Calculated properties

ZrPtGe (P21/m) was studied in DFT-PBEsol, where its mean distance from the Zr site to its 12 nearest neighbours equals 2.905 Å.

Ag3In (P-6m2) was studied in DFT-PBEsol, where its density of states within about 0.2 eV of the Fermi level equals 0.243 states/eV per atom, its shear modulus (Hill average) equals 27.15 GPa, its Young's modulus (Hill average) equals 74.37 GPa, its elastic constant C11 equals 120.0 GPa, its elastic constant C12 equals 80.51 GPa and its elastic constant C13 equals 75.68 GPa. Measurements on Ag3In (alloy, P63/mmc) find a Young's modulus of 82.3 GPa (303 K, nanoindentation).

D019 Fe3Sn (P63/mmc) was studied in r²SCAN+rVV10, where its density of states within about 0.2 eV of the Fermi level equals 0.538 states/eV per atom, its spin polarisation near the Fermi level equals -31.43 % and its largest spin moment on one atom equals 2.775 μB. In the lab, Fe3Sn (P63/mmc) shows an ordered moment of 2.27 μB (D0_19, for Fe, 77 K).

Within hybrid DFT (HSE06), AuAlS2 (I-42d) is found to have a formation energy of -0.71 eV/atom.

La4C3 (I-43d) was studied in DFT-PBEsol (remark: without LO-TO splitting), where its highest zone-center phonon frequency equals 421 cm-1.

Within rVV10, ScHAt2 (P63/mmc) (in the YHAt2 lattice) (remark: without LO-TO splitting) is found to have a highest zone-center phonon frequency of 823 cm-1.

YSc2AlN4 (Pmmm) was studied in DFT-PBEsol, where its volume equals 11.3 Å³/atom.

HfRuVSi2 (I-4m2) was studied in DFT (r2SCAN) (remark: doubtful), where its volume equals 15.4 Å³/atom.

Mg3La3Zn2Al (P-62m) was studied in DFT-PBEsol, where its density of states within about 0.2 eV of the Fermi level equals 0.767 states/eV per atom, its shear modulus (Hill average) equals 23.47 GPa, its Young's modulus (Hill average) equals 60.49 GPa, its elastic constant C11 equals 65.10 GPa, its elastic constant C12 equals 35.04 GPa and its elastic constant C13 equals 37.27 GPa.

Within MACE-MPA-0 (machine-learned potential), Rh4Ni2AlIn5 (I4/mmm) is found to have a lowest optical phonon at the zone centre (negative if imaginary) of 69.61 cm⁻¹.

ordered TaSe0.75S1.25 (P3m1) (in the Pd4Se3S5 lattice) was studied in HSE06+D3(BJ), where its density of states within about 0.4 eV of the Fermi level equals 0.428 states/eV per atom.

MnRh2Ga (Fm-3m) (+0.75% uniaxial strain along [001]) was studied in DFT-PBEsol, where its lowest optical phonon at the zone centre (negative if imaginary) equals 184.9 cm⁻¹.

ZrMoSn2S8 (C2/m) was studied in DFT (r2SCAN), where its volume equals 23.3 Å³/atom.

YAu2Ga2 (I4/mmm) was studied in DFT (r2SCAN), where its volume equals 19.7 Å³/atom.

Within r²SCAN+D3(BJ)-ATM, Bi3SbSe2Te4 (R3m) (+0.75% uniaxial deformation along [1-100]) is found to have a theoretical band gap of 0.70 eV.

LiH2I (Pmmn) was studied in BEEF-vdW (remark: doubtful), where its hole mass (harmonic mean over directions) equals 0.806 m_e.

ordered W1.5Mo0.5AlC (P3m1) was studied in DFT-PBEsol, where its bulk modulus equals 218 GPa.

Sc4NiIr3 (I4/mmm) was studied in DFT-PBEsol, where its formation energy equals -0.89 eV/atom.

ordered CaZn2S2.5Se0.5 (P3m1) was studied in hybrid DFT (HSE06), where its theoretical smallest direct gap equals 2.422 eV.

ordered Cd0.5Hg0.25Zn0.25S (R3m) (+1% uniaxial deformation along [1-100]) was studied in vdW-DF-C09, where its theoretical band gap equals 0.63 eV.

Within hybrid DFT (HSE06), ScIn3AlN5 (R3m) (+1% uniaxial strain along [1-100]) is found to have a mean transverse strain of -0.304 %.

Within DFT-PBEsol, NiAs2 (Pnnm) (in the NiP2 lattice) is found to have a phonon-limited resistivity at 300 K of 11.9 μΩ cm.

Within DFT-PBEsol, AgIr7 (P4/mmm) (under biaxial strain of -0.5% in the (110) plane) (remark: without LO-TO splitting) is found to have a highest zone-center phonon frequency of 211 cm-1.

Ca4GeS5 (I4) was studied in DFT-PBEsol, where its birefringence (extraordinary less ordinary index) equals 0.104.